DFT results

When Al substituting for Nb in LiNbO2 (P63/mmc) (1 in 8) is calculated with PBEsol, the calculated largest energy gap near the Fermi level is 0.473 eV and the calculated E_gap (HOMO-LUMO) is 0.117 eV.
We ran r2SCAN on a (1 1 0) slab of Mg4Ag5Bi (#123) (9.5 Å slab) and found that its surface energy σ is 0.7 J/m².
We ran HSE12 on a neutral S vacancy (VS) (site 1 of 3) in HfPt2S3Se3 (#156) (supercell of 36 atoms) and found that its calculated largest energy gap near the Fermi level is 0.409 eV and its calculated E_gap (HOMO-LUMO) is 0.409 eV.
We ran r2SCAN on a (0 0 1) slab of YAuSi (#62) (15.4 Å slab) and found that its DOS near EF (about ±0.2 eV) is 0.500 states/eV per atom.
When substitutional S on the Cl site (SCl) (site 1 of 4) in beta-CuAlCl4 (1-in-16 replacement) is calculated with r2SCANh, the calculated largest energy gap near the Fermi level is 3.159 eV, the calculated E_gap (HOMO-LUMO) is 0.870 eV, the net μ_spin per cell is 1 μ_B and the largest local magnetic moment (spin contribution) is 0.360 μ_B. When undoped CuAlCl4 (P-42c) is measured, the optical gap is 4.3 eV (powder, diffuse reflectance edge).
When Hf6C3N2O (#12) is calculated with r2SCAN+rVV10, the heat of formation is -1.8 eV/atom.
When Ga4SiGeTe2 (#82) is calculated with PET-OMat-S+D3(BJ) (machine-learned potential), the G_VRH is 28.19 GPa, the E_VRH is 71.33 GPa, the largest normal-mode wavenumber at the simulation cell's Brillouin-zone center is 382.9 cm⁻¹, the formation energy referenced to the I-42d phases of Ga2GeTe and Ga2SiTe is 1.007 meV per atom, the Poisson's ratio from the Hill-averaged bulk and shear moduli is 0.265 and the polycrystalline longitudinal elastic wave velocity vl is 4.185 km s⁻¹.
When a neutral Rh vacancy in RhCuAl2 (Fm-3m) (32-atom cell) is calculated with LDA, the DOS near EF (about ±0.4 eV) is 0.378 states/eV per atom.
We ran r2SCAN on substitutional Ta on the Bi site (TaBi) in BGO (Bi4Ge3O12) (1-in-8 replacement) and found that its mean distance between the dopant and its 3 nearest neighbours is 1.953 Å and its ΔV_atom/V_atom is 1.874 %.
We ran TM on a (1 0 1) slab of Pd4As (#114) (7.6 Å slab) (remark: doubtful: it includes the strain energy of another functional's geometry) and found that its surface energy σ is 1.8 J/m².
When a neutral W vacancy (VW) (site 3 of 3) in TaW7 (#166) (supercell of 32 atoms) is calculated with r2SCAN, the DOS near EF (about ±0.4 eV) is 0.448 states/eV per atom.
When a neutral O vacancy (VO) (site 2 of 3) in MgSO4 (#31) (supercell of 24 atoms) is calculated with r2SCAN, the calculated largest energy gap near the Fermi level is 6.287 eV and the calculated E_gap (HOMO-LUMO) is 6.287 eV.